{"formula": "BeCN2", "sg": "P21/c, #14", "xc": "r²SCAN", "shear modulus G [GPa]": 115, "modulus of elasticity [GPa]": 288}
{"formula": "Ag3Sb", "sg": "Pmmn", "case": "no spin", "xc": "r²SCAN+rVV10", "volume per atom [Å^3/atom]": 19, "experiment": "Ag3Sb (Pmmn): volume = 19.03 Å³/atom (diffraction)"}
{"formula": "ordered Bi2Te0.5S2.5", "sg": "P21/m, #11", "xc": "r²SCAN+rVV10", "density ρ [g/cm^3]": 6.95, "decomposition energy (negative if stable) [meV per atom]": 30, "cohesive energy [eV/atom]": 3.20}
{"formula": "La2ZnRhSe6", "sg": "P1", "xc": "r²SCAN+rVV10", "density ρ [g/cm^3]": 6.46, "decomposition energy (negative if stable) [meV per atom]": 53, "cohesive energy [eV/atom]": 4.67, "DOS at the Fermi level [per eV per atom]": 0.02}